DFT results

| compound | symmetry | case | functional | remark | result | expt. |
|---|---|---|---|---|---|---|
| Ba2TiRuO6 | P4/mmm | -3% biaxial strain in the (001) plane | PET-OMat-S (machine-learned potential) | - | strain energy per atom 24.58 meV atom⁻¹; average of the two in-plane principal stresses (tension taken as positive) -10.68 GPa | - |
| ordered Si0.5Ge0.5 | Pmma | biaxial ε_∥ = -0.5%, (001) plane | PET-OMat-S (machine-learned potential) | without LO-TO splitting | highest optical phonon frequency at Γ 472 cm^-1 | Si0.5Ge0.5 (diamond-type random alloy, Fd-3m): highest zone-centre phonon = 490 cm⁻¹ (film, 300 K, Raman scattering) |
| MoIr | R-3m | - | WC | - | density of states within about 0.2 eV of the Fermi energy 0.815 states/eV per atom; average v_F 6.286 10⁵ m/s | - |
| NaNb4O5F | P4/mmm | biaxial ε_∥ = +2%, (001) plane | SCAN | - | density of states within about 0.4 eV of the Fermi energy 0.206 states/eV per atom | - |